{"formula": "Cr2Ga2Se3S3", "sg": "Cm", "xc": "r²SCAN+rVV10", "electron effective mass m* [m_e]": 0.83}
{"formula": "VW2Cr3", "sg": "P4/mmm", "case": "(101) surface, 11.2 Å film", "xc": "DFT-r2SCAN", "γ_surf [J m⁻²]": 3.87}
{"formula": "WB", "sg": "C2/c", "case": "Pt substituting for W, 1 in 14", "xc": "HSE12s", "density of states within about 0.4 eV of the Fermi energy [states/eV per atom]": 0.297}
{"formula": "CsRbFeH4", "sg": "No. 119", "xc": "DFT-r2SCAN", "V/N [Å³ per atom]": 22.9}
{"formula": "SrH2O2", "sg": "No. 62", "case": "Sr-site Pb (Pb_Sr), 1 out of 8", "xc": "optB88-vdW", "remark": "doubtful: it includes the strain energy of another functional's geometry", "substitutional energy [eV]": 4.65}
{"formula": "Sr8RhAu2 (110)", "sg": "No. 12", "case": "film 7.6 angstroms in thickness", "xc": "DFT-r2SCAN", "density of states within about 0.2 eV of the Fermi energy [states/eV per atom]": 0.593}
{"formula": "Cs2PtF4Cl2", "sg": "I4/mmm", "case": "Ba substituting for Cs, 1 in 8", "xc": "DFT-r2SCAN", "remark": "doubtful", "substitutional energy [eV]": -2.22}
{"formula": "K2LaRuO6", "sg": "No. 225", "xc": "SG4", "density of states within about 0.4 eV of the Fermi energy [states/eV per atom]": 0.474}
{"formula": "Mg2ZrPb", "sg": "No. 123", "xc": "LAK", "density of states within about 0.4 eV of the Fermi energy [states/eV per atom]": 0.423}
{"formula": "Sr2Ag2In", "sg": "C2/c", "case": "(100) surface, 15.4 Å film", "xc": "DFT-HSE06", "remark": "doubtful: it includes the strain energy of another functional's geometry", "γ_surf [J m⁻²]": 0.54}
{"formula": "CuInSe2 (copper indium diselenide)", "sg": "No. 5", "experimental value": "CuInSe2 (I-42d): shear modulus = 21.81 GPa (polycrystal, 295 K, from pulse-echo speeds of sound), Poisson's ratio = 0.35 (polycrystal, 295 K, from pulse-echo speeds of sound); CuInSe2 (chalcopyrite, I-42d): Young's modulus = 68.8 GPa (ultrasound)", "xc": "PET-MAD-S 1.6+D3(BJ) (machine-learned potential)", "Voigt–Reuss–Hill shear modulus [GPa]": 15.53, "aggregate Young's modulus Y (VRH) [GPa]": 39.29, "Voigt-Reuss-Hill Poisson ratio ν_VRH": 0.265}
{"formula": "NbNi3 (0001)", "sg": "No. 194", "case": "film 8.5 angstroms in thickness", "xc": "PET-OMat-S (machine-learned potential)", "γ_surf [J m⁻²]": 2.03}